DFT results

| Formula | Symmetry | System | Theory | Remark | Result | lab value |
|---|---|---|---|---|---|---|
| orthorhombic NiSi | Pnma | +2.4% [001] uniaxial strain | DFT (PBE) | without LO-TO splitting | highest-frequency Γ mode without LO–TO splitting 400 cm^-1 | NiSi (Pnma): highest zone-centre phonon 398 cm⁻¹ (film, Raman scattering at room temperature) |
| Sn2STe | Cm | - | DFT (PBEsol) | - | volume 27.1 Å3/atom | - |
| CdZnS2 | P63mc | +1% isotropic strain within the (10-10) plane | DFT (PBEsol) | - | conduction-band effective mass 0.14 m₀ | - |
| AgCd2FeO4 | P2/m | - | DFT (PBEsol) | - | total magnetic moment per atom 0.53 Bohr magnetons per atom | - |
| CuZnO2 | Cm | - | MACE-MPA-0 (machine-learned potential) | - | volume 12.1 Å3/atom | - |
| GeSb2Se4 | - | isolated sheet | HSE03 | doubtful: the step to a band edge, which was taken from another method's bands, may not hold here | computed energy gap 0.36 eV | - |
| Pt3Se4Te2 | P-3m1 | ordering with P-3m1 symmetry, 33% of pairs unlike | PBE+D3(BJ) | doubtful | density of states within about 0.2 eV of the Fermi energy 0.354 states/eV per atom | - |
| CrTiCN | P4/mmm | - | DFT (LDA) | not the ground state | unit-cell edge length a 2.943 Å; c 4.054 Å; mass per unit volume 5.954 g/cm3; average distance from each atom to its closest neighbor 2.027 Å; shortest C–neighbor distance in the first coordination shell 2.027 Å; longest C–X distance (X = first-shell neighbor) 2.081 Å | - |
| cubic perovskite CsCaF3 | Pm-3m | - | PET-OMat-S (machine-learned potential) | without LO-TO splitting | highest-frequency Γ mode without LO–TO splitting 333 cm^-1 | - |
| Sn2GeSi2 | R3m | - | LAK | - | computed energy gap 0.00 eV | - |
| Ge3SiO8 | P2/m | -1.6% [001] uniaxial strain | DFT (PBE) | - | energy relative to the unstrained structure 1.621 meV per atom; uniaxial stress (tension positive) -3.236 GPa | - |
| LaLuO3 | P3m1 | - | DFT (PBE) | - | volume 15.0 Å3/atom | - |
| SnCdHgSe3 | P3m1 | - | DFT (LDA) | - | computed smallest direct gap 0.642 eV | - |
| CdZnO2 | R3m | -0.5% isotropic strain within the (11-20) plane | PBE+D4 | without LO-TO splitting | highest-frequency Γ mode without LO–TO splitting 535 cm^-1 | - |
| ZrTi3Si3Ge | Pm | -3% isotropic strain within the (001) plane | DFT (PBEsol) | - | longest Zr–X distance (X = first-shell neighbor) 2.917 Å; lattice strain perpendicular to the (001) planes 3.045 % | - |
| α-Cs3Sb2Cl9 | P321 | at 2 GPa | LAK | - | directionally averaged hole effective mass (harmonic mean) 0.952 m₀ | - |